First-principles data

Bi2In2TeSe5 (R3m) was studied in HSE06+D3, where its magnetic moment per atom equals 0.00 Bohr magnetons per atom.
Sr4MgRe2O12 (R-3m) was studied in r2SCAN, where its magnetic moment per atom equals 0.00 Bohr magnetons per atom.
Within r2SCAN, Tl2Ti4O9 (C2/m) is found to have an E_form of -2.83 eV per atom.
TiNbCu2Ga4 (I4/mmm) was studied in r²SCAN+rVV10, where its E_form equals -0.37 eV per atom.
Within a learned potential, at 300 K with vibrations, on a structure that the potential relaxed and DFT didn't, CaMgSiO4 olivine is found to have a MLIP atomic volume at 300 K with phonon contributions of 12.20 Å³/atom. Measurements on CaMgSiO4 (Pnma) find a volume of 12.24 Å³/atom (diffraction).
Within HSE06, AuSbTe (C2/c) is found to have a calculated band gap E_g of 0.51 eV.
Cs2PdI6 (I4/mmm) was studied in r²SCAN+rVV10, where its theoretical density equals 5.16 g/cm^3, its ΔE vs. competing phases equals 17 meV/atom and its cohesive energy per atom equals 2.54 eV per atom.
Sr2Mn2SbAsF2 (P4mm) was studied in r2SCAN, where its maximum magnetic moment on an individual atom equals 3.98 μ_B, its μ_0M_s equals 0.00 T and its ferromagnetic stabilization energy relative to the lowest competing magnetic order equals -398 meV per magnetic atom.
O3-NaRhO2 was studied in r2SCAN, where its frequency of the highest optical mode at q = 0 neglecting LO–TO splitting equals 513 cm^-1, its frequency ω of the phonon with the highest infrared intensity equals 510 cm^-1, its IR intensity ratio I_max/ΣI equals 83 %, its IR intensity of the strongest mode equals 1491 km/mol per formula unit and its total IR intensity per unit volume equals 42.07 km/mol per Å³.
FeSnSe2 (Pmmn) was studied in r2SCAN, where its E_form equals -0.38 eV per atom.
Within r²SCAN+rVV10, AgTe2 (P-3m1) is found to have a ħω_p (largest principal component) of 7.80 eV and an average in-plane plasma frequency of 6.50 eV.
Within r²SCAN+D4, Ho4O5Cl2 (R-3m) (remark: 4f moments left out) is found to have a magnetic moment per atom of 0.00 Bohr magnetons per atom.
B33 ZrAl was studied in r2SCAN, where its E_form equals -0.52 eV per atom. As measured, it has a formation enthalpy of -85 kJ/mol, or -0.44 eV/atom.
Heusler Ru2TiAl was studied in PBEsol, where its electron-phonon resistivity at 300 K along the direction of highest conductivity equals 21.82 micro-ohm cm, its ρ_max/ρ_min over crystal directions equals 1.00 and its line resistivity at 8 nm linewidth and 300 K (square cross-section) equals 32.2 micro-ohm cm.
Within r²SCAN+rVV10, ice XI (H2O) is found to have a magnetic moment per atom of 0.00 Bohr magnetons per atom.
Within optB86b-vdW, MoI2F6 (Cmmm) is found to have an E_form of -2.01 eV per atom.
Sr2(CN2)F2 (P-3m1) was studied in r²SCAN+rVV10, where its volume equals 16.6 Å³/atom.
Within r2SCAN, ScVGe (P4/nmm) is found to have a volume of 17.0 Å³/atom.
LiMg4AlP4 (C2/m) was studied in LAK, where its theoretical density equals 2.31 g/cm^3.
CaZn4Al (Cmmm) was studied in r2SCAN, where its magnetic moment per atom equals 0.00 Bohr magnetons per atom.
FeTiO3 (Cc) was studied in r²SCAN+U, where its E_form equals -2.57 eV per atom. When FeTiO3 (ilmenite, R-3) is measured, the formation enthalpy is -1233.3 kJ/mol (298 K).
MgWP2 (P63/mmc) was studied in r2SCAN, where its theoretical density equals 6.90 g/cm^3, its ΔE vs. competing phases equals 16 meV/atom and its cohesive energy per atom equals 4.68 eV per atom.
Within vdW-DF3-opt2, AgBr2 (C2/m) is found to have a theoretical density of 5.42 g/cm^3 and a total DOS at the Fermi energy of 0.622 per eV per atom.
Within r2SCAN, Y2Mo3Si4 (P21/c) is found to have a bandwidth of hyperbolic dispersion of 0.00 eV, a chroma C* of 1, a CIE 1976 lightness (L*) of 75, an a* of 0.00, a color coordinate b* of 1 and a lowest plasma energy E_p over electric-field directions of 1.48 eV.
ZrBeB (P63/mmc) was studied in r2SCAN, where its E_form equals -0.63 eV per atom.
KNa2NiSn3 (Cmcm) was studied in r²SCAN+rVV10, where its spin polarization P of the electric current (P < 0 for minority spin) equals 0.0 %, its Fermi velocity (RMS average) equals 4.95 10⁵ m/s, its ω_p,min over all directions equals 0.62 eV, its ρλ product equals 45.2 10⁻¹⁶ Ω m², its ρλ along the best axis equals 16.0 10⁻¹⁶ Ω m² and its worst-axis ρλ product equals 652.9 10⁻¹⁶ Ω m².
IBr (Cmcm) was studied in r²SCAN+D4, where its theoretical density equals 4.52 g/cm^3 and its ΔE vs. competing phases equals -20 meV/atom. When IBr (Cmc21) is measured, the density is 4.415 g/cm³ (273 K).
Na4BaP2 (R-3m) was studied in evGW0 from r²SCAN, where its evGW0 direct band gap equals 2.10 eV.
LuZrRh2 (Fm-3m) was studied in r2SCAN, where its theoretical density equals 10.83 g/cm^3, its ΔE vs. competing phases equals 44 meV/atom, its cohesive energy per atom equals 6.13 eV per atom and its total DOS at the Fermi energy equals 0.79 per eV per atom.
Within r2SCAN, delafossite LuAgO2 (R-3m) is found to have a static relative permittivity of 10.3.
NaAg(IO3)2 (P21/c) was studied in r2SCAN, where its magnetic moment per atom equals 0.00 Bohr magnetons per atom.
Within r²SCAN+rVV10, Sn4Se3I2 (P-3m1) is found to have a magnetic moment per atom of 0.00 Bohr magnetons per atom.